Computed values

DFT (r2SCAN) gives tetragonal AlYSn2 (I4/mmm) a volume of 23.6 Å³ per atom.
DFT-PBEsol predicts that rhombohedral Al3BP4 (R3m) has a volume of 18.2 Å³ per atom.
r²SCANh predicts that rhombohedral RbCd4P2As (R-3m) ((0001)-plane biaxial strain: +0.5%) has a volume of 26.1 Å³ per atom.
hybrid DFT (HSE06) predicts that tetragonal Ru2PtGa4 (I4/mmm) has a volume of 15.1 Å³ per atom.
DFT-PBEsol gives ZnS (P3m1) a volume of 19.2 Å³ per atom. As measured, ZnS (4-layer polytype, P63mc) has a volume of 19.81 Å³/atom (diffraction).
DFT (r2SCAN) gives orthorhombic BeHgCdO3 (Imm2) a volume of 12.6 Å³ per atom.
vdW-DF2 predicts that tetragonal Na2PbOTe (P4/mmm) has a volume of 24.1 Å³ per atom.
DFT (LDA) gives tetragonal Ca2CuAuN (P4/mmm) a volume of 17.3 Å³ per atom.
r²SCAN+rVV10+SOC predicts that tetragonal Mg2LaZn4 (I4/mmm) has a volume of 19.1 Å³ per atom.
DFT-PBEsol predicts that monoclinic Pb3SnTe4 (C2/m) has a volume of 32.8 Å³ per atom.
DFT-PBEsol gives YCuS2 (P2/m) a volume of 19.6 Å³ per atom. As measured, YCuS2 (Pnma) has a volume of 21.06 Å³/atom (diffraction).
MACE-MPA-0+D3(BJ) (machine-learned potential) gives rhombohedral MgAcGeBr (R-3m) (at 0.5 gigapascals) a volume of 28.9 Å³ per atom.
DFT-PBEsol predicts that monoclinic CsBeBrCl2 (Cc) has a volume of 31.2 Å³ per atom.
hybrid DFT (HSE06) predicts that tetragonal TiMo7 (P4/mmm) has a volume of 15.4 Å³ per atom.
DFT (r2SCAN) predicts that rhombohedral Na3AuS2 (R-3c) has a volume of 23.1 Å³ per atom. In experiments on it, the volume is 23.31 Å³/atom (diffraction).
HISS gives trigonal CoPdNi4 (P3m1) (remark: doubtful: the cell isn't fully relaxed) a volume of 12.8 Å³ per atom.